Crystal, Space group, System, Method, Remark, Result, measured
In2TeS4, No. 12, -, LDA, -, lowest optical phonon at the zone centre (negative if imaginary) 41.98 cm⁻¹, -
AgZnVO4 (silver zinc vanadium oxide), No. 82, (100) in-plane biaxial strain of -0.8%, SevenNet-0 (machine-learned potential), -, volume 16 Å³/atom, -
K2N3I, No. 127, -, r2SCAN, -, mean electron mass 0.73 m_e, -
SrPdPt2O6 (strontium palladium platinum oxide), No. 65, -, SevenNet-0 (machine-learned potential), -, shear modulus (Hill average) 49.58 GPa; Young's modulus (Hill average) 135.4 GPa; Poisson's ratio (Hill average) 0.365; longitudinal speed of sound in a polycrystal 5.154 km/s; transverse speed of sound in a polycrystal 2.377 km/s; elastic Debye temperature 340.2 K, -
Ca2CuAuZn4Sn2, No. 38, -, PBEsol, -, bulk modulus 68 GPa, -
Na2AgSb (sodium silver antimonide), No. 63, -, r2SCAN, -, volume 26 Å³/atom, volume = 26.50 Å³/atom (diffraction)
1T-tin disulfide, -, -, rev-vdW-DF2, -, volume 23 Å³/atom, -
L12 Al3Y, -, -, PET-MAD-S 1.6 (machine-learned potential), -, volume 19 Å³/atom, -
Hf4InPC2, No. 187, -, AM05, -, energy of formation -1.0 eV/atom, -
PtAgCu2 intermetallic, No. 139, -, PET-MAD-S 1.6 (machine-learned potential), -, elastic constant C44 81.50 GPa; Poisson's ratio (Hill average) 0.363; longitudinal speed of sound in a polycrystal 4.095 km/s; transverse speed of sound in a polycrystal 1.901 km/s; elastic Debye temperature 265.0 K, -
TiCrSi3C5, No. 156, -, HSEsol, -, bulk modulus 212 GPa, -
Ni2AuCu intermetallic, No. 12, -, PET-OMat-S (machine-learned potential), -, highest zone-centre vibration of the computed cell 242.5 cm⁻¹, -
WRuIr2, P4/mmm, -, PBEsol, -, "resistivity times mean free path, ρλ (mean over directions) 10.44 10⁻¹⁶ Ω m²; resistivity times mean free path, ρλ (in the basal plane) 11.31 10⁻¹⁶ Ω m²; resistivity times mean free path, ρλ (along c) 9.039 10⁻¹⁶ Ω m²; Poisson's ratio (Hill average) 0.237; longitudinal speed of sound in a polycrystal 5.925 km/s; transverse speed of sound in a polycrystal 3.477 km/s", -
TiSnPtS6 (titanium tin platinum sulfide), No. 156, -, optB88-vdW, -, volume 21 Å³/atom, -
SrTeO4 (strontium tellurate), No. 13, -, HSE06, -, theoretical band gap 3.6 eV, -
GaNbO4 (gallium niobate), No. 12, "+1.5% (001) biaxial strain, out-of-plane dimension fixed", r2SCAN, -, theoretical smallest direct gap 4.198 eV, -
Cs2RbInF6 (cesium rubidium indium fluoride), No. 148, -, PBEsol, doubtful, hole mass (harmonic mean over directions) 2.328 m_e, -
W4Se3S3Te2, P1, -, LDA, -, hole mass (harmonic mean over directions) 0.921 m_e, -
PrIrPt, Imma, -, r2SCAN, -, net moment 0.8 μB/atom, -
Ga5N2P2Sb, No. 160, -, HSE06, -, energy of formation -0.1 eV/atom, -
In3P2As, No. 44, -, r2SCAN, -, hole mass (harmonic mean over directions) 0.129 m_e, -
ordered Mg0.5Zn1.5LaAl2, No. 115, -, r2SCAN, -, resistivity from phonons at 300 K (in the basal plane) 17.86 μΩ cm; resistivity from phonons at 300 K (along c) 32.32 μΩ cm; electron-phonon coupling constant λ 0.322; electrons' mean free path at 300 K 9.748 nm, -
ordered Cs0.5K0.5InPb, No. 99, -, SOGGA, -, bulk modulus 16 GPa, -
Ni6In2C (nickel indium carbide), No. 225, -, LDA, -, volume 11 Å³/atom, -